Crystal & Symmetry & System & measured & Method & Remark & Volume [Å³ per atom] \\
\hline
Y3PSb2 & P-3m1 & - & - & HSE06 & - & 27.1 \\
CuAsSe & P21/m & - & CuAsSe (Pbcn): volume = 21.29 Å³/atom (diffraction) & r2SCAN & - & 18.1 \\
C$_{18}$H$_{15}$NO$_{2}$ & No. 4 & 1.5 GPa & C18H15NO2 (P21) at ambient pressure: volume = 9.53 Å³/atom (193 K, diffraction) & r²SCAN+D3(BJ) & - & 8.3 \\
W5Al & C2/m & - & - & HSE06 & - & 15.6 \\
ZrNb$_{2}$MoSi$_{4}$ & No. 166 & - & - & PET-OMAD-S (machine-learned potential) & - & 16.7 \\
ZrIrSi & No. 62 & - & - & r2SCAN & - & 16.0 \\
ThSi2-type BaGe2 & I41/amd & - & volume = 27.93 Å³/atom (diffraction) & r2SCAN & - & 28.2 \\
BaNiPb$_{2}$ & No. 63 & under uniaxial strain of +0.5% in the [100] direction & - & HSE06 & - & 28.2 \\
La$_{2}$CuAu$_{3}$Sn$_{4}$ & No. 115 & - & - & PBEsol & - & 23.2 \\
Li$_{5}$HCl$_{4}$ & No. 139 & - & - & SevenNet-0+D3(BJ) (machine-learned potential) & - & 14.9 \\
C$_{10}$H$_{18}$Br$_{2}$N$_{4}$S$_{2}$Sn & No. 2 & under uniaxial strain of -2.4% in the [010] direction & unstrained C10H18Br2N4S2Sn (P-1): volume = 11.75 Å³/atom (293 K, diffraction) & r²SCAN+D3(BJ) & doubtful: the cells may differ in a second way, such as a distortion that only some of them made, so their differences needn't come from the stated change & 11.0 \\
CdAl$_{2}$O$_{4}$ (cadmium aluminate) & No. 160 & - & - & HSE06 & - & 10.5 \\
rock-salt ZnO & Fm-3m & - & ZnO (P63mc): volume = 11.90 Å³/atom (293 K, diffraction) & HSE06 & - & 9.8 \\
TiVPt14 & Imm2 & - & - & PBEsol & - & 14.9 \\
MgCdGe & No. 216 & under uniaxial strain of +2.25% in the [111] direction & - & PET-OMAD-S (machine-learned potential) & - & 21.9 \\
La3AsS3 & P21/m & - & - & r2SCAN & - & 29.2 \\
BeZn3Se4 & P-43m & +1.5% uniaxial strain along [001] & - & r2SCAN & - & 21.4 \\
CaCuBi & No. 62 & - & - & PET-OMat-S (machine-learned potential) & - & 24.3 \\
Ta$_{2}$O$_{5}$ (tantalum pentoxide) & No. 12 & - & Ta2O5 (Pmmm): volume = 12.73 Å³/atom (diffraction) & PBEsol & - & 17.9 \\
Hg4ZnSe4Te & Imm2 & +2% biaxial strain in the (001) plane & - & SevenNet-l3i5 (machine-learned potential) & - & 30.9 \\
FeMoS4Cl & P4/nmm & - & - & r²SCAN+rVV10 & - & 25.3 \\
LiH$_{3}$NBr & No. 4 & - & - & rev-vdW-DF2 & - & 13.3 \\
Sc$_{2}$Rh$_{4}$ZnAl & No. 123 & - & - & HSE06 & - & 14.8 \\
HoSH & No. 187 & - & - & BEEF-vdW & - & 15.4 \\
EuI$_{2}$ (europium(II) iodide) & No. 62 & - & volume = 41.82 Å³/atom (293 K, diffraction) & r2SCAN & - & 42.3 \\
In$_{6}$Rh$_{2}$Pt & No. 164 & - & - & r2SCAN & - & 21.3 \\
antiperovskite Lu$_{3}$AlC & - & - & - & PBEsol & - & 20.6 \\
A15 Mo$_{3}$Pt & No. 223 & ε$_{biax}$ = -2% in the (001) plane & unstrained Mo3Pt (Pm-3n): volume = 15.50 Å³/atom (diffraction) & MACE-MPA-0 (machine-learned potential) & - & 15.4 \\
LaRu$_{3}$Ni$_{2}$ & No. 191 & - & - & MACE-MPA-0 (machine-learned potential) & - & 16.4 \\
Cu$_{3}$As (tricopper arsenide) & No. 223 & - & Cu3As (P-3c1): volume = 13.48 Å³/atom (diffraction) & r2SCAN & - & 13.0 \\
Y2Co3RuGe4 & P-4m2 & - & - & PBEsol & - & 15.8 \\
InAl2Ga2Sb5 & Cm & Cm order & - & PET-OMat-S (machine-learned potential) & - & 31.3 \\